Calculations on Sr$_2$MnO$_2$Cl$_2$ [I4/mmm, tetragonal] (+0.8% uniaxial strain parallel to [001]) with PBEsol+SOC yield a total magnetic moment per atom of 0.66 Bohr magnetons per atom.
With DFT (r2SCAN), we obtain for TaMnIrNi [Pmmm] a total magnetic moment per atom of 0.70 Bohr magnetons per atom.
Calculations on MnSnAl [P42/mmc] with v2-sregTM yield a total magnetic moment per atom of 0.63 Bohr magnetons per atom.
With DFT-PBEsol, we obtain for the Ir-Co-Ni compound Ir$_2$CoNi [C2/m, monoclinic] (-0.75% uniaxial strain parallel to [100]) a total magnetic moment per atom of 0.55 Bohr magnetons per atom.
Calculations on the vanadium telluride VTe$_2$ [P-6m2, hexagonal] (+2% equibiaxial strain in (0001), other strain components zero) with rVV10 yield a total magnetic moment per atom of 0.33 Bohr magnetons per atom.
With BEEF-vdW, we obtain for the Co-Fe-Pd compound Co$_2$FePd$_5$ [I4/mmm, tetragonal] a total magnetic moment per atom of 1.09 Bohr magnetons per atom.
Calculations on the Ru-Co-Ni compound Ru$_2$Co$_2$Ni [P2/m, monoclinic] (-3% equibiaxial strain in (001), other strain components zero) with DFT (r2SCAN) yield a total magnetic moment per atom of 0.89 Bohr magnetons per atom.
Calculations on the Mn-Co-Pt compound Mn$_2$CoPt$_9$ [P-3m1, trigonal] with DFT-PBEsol (remark: not the ground state) yield a total magnetic moment per atom of 0.95 Bohr magnetons per atom.
With DFT-PBEsol, we obtain for NbNi8 [I4/mmm] a total magnetic moment per atom of 0.09 Bohr magnetons per atom.
With DFT (LDA), we obtain for Ni2AuAg [Fm-3m] a total magnetic moment per atom of 0.06 Bohr magnetons per atom.
With hybrid DFT (HSE06), we obtain for ordered Ta$_{0.5}$Nb$_{0.5}$Co$_2$Al$_3$ [I4/mmm, tetragonal] (at the lattice parameters of TaNbRh$_4$Al$_6$) a total magnetic moment per atom of 0.32 Bohr magnetons per atom.
Calculations on the Eu-Sc-Zn compound EuScZn$_4$ [Pmmm, orthorhombic] with PBEsol+SOC yield a total magnetic moment per atom of 1.15 Bohr magnetons per atom.
Calculations on MnRuP4 [P2/m] (on the lattice of MnRuAs4) with vdW-DF-cx yield a total magnetic moment per atom of 0.17 Bohr magnetons per atom.
With r²SCAN+D3(BJ), we obtain for the rubidium vanadium fluoride Rb$_2$VF$_4$ [I4/mmm, tetragonal] (biaxially strained by +0.5% in the (001) plane) a total magnetic moment per atom of 0.00 Bohr magnetons per atom.
With DFT-PBEsol, we obtain for HfFe5 [F-43m] (at 7.5 GPa) a total magnetic moment per atom of 1.59 Bohr magnetons per atom.
Calculations on CuF3 [C2/m] (-0.8% biaxial strain in the (001) plane) with mTASK yield a total magnetic moment per atom of 0.50 Bohr magnetons per atom.
Calculations on the chromium iron iridium nitride Cr$_5$FeIr$_2$N$_2$ [I4/mmm, tetragonal] with hybrid DFT (HSE06) yield a total magnetic moment per atom of 2.17 Bohr magnetons per atom.
Calculations on the iron telluride FeTe [P6$_3$/mmc, hexagonal] with DFT (LDA) yield a total magnetic moment per atom of 1.01 Bohr magnetons per atom.
With r²SCAN+rVV10, we obtain for NiCoS2 [P-4m2] (+1.5% uniaxial strain along [100]) a total magnetic moment per atom of 0.00 Bohr magnetons per atom.
With HSE06+D3, we obtain for VSeBr [P2$_1$/m, monoclinic] (pressure: 6 GPa) a total magnetic moment per atom of 0.67 Bohr magnetons per atom.
With DFT (r2SCAN), we obtain for CoPd3 [P4/mmm] a total magnetic moment per atom of 0.75 Bohr magnetons per atom. Experiment gives CoPd3 (phase not stated) a saturation moment per atom of 0.84 μB.
With PBEsol+SOC, we obtain for the hafnium chromium carbide HfCrC [P3m1, trigonal] a total magnetic moment per atom of 0.29 Bohr magnetons per atom.
Calculations on L10 FePt (uniaxial strain ∥ [100]: +3%, transverse dimensions constant) with r²SCAN+rVV10 yield a total magnetic moment per atom of 1.80 Bohr magnetons per atom. Experimentally, unstrained FePt (P4/mmm) has a net moment of 1.7 μB/atom.
Calculations on AlB2-type MnB2 [P6/mmm] (+0.75% uniaxial strain along [1-100]) with hybrid DFT (HSE06) yield a total magnetic moment per atom of 0.00 Bohr magnetons per atom. Experimentally, unstrained MnB2 (AlB2 type, P6/mmm) has a saturation moment per atom of 0.0833 μB (bulk magnetic measurements).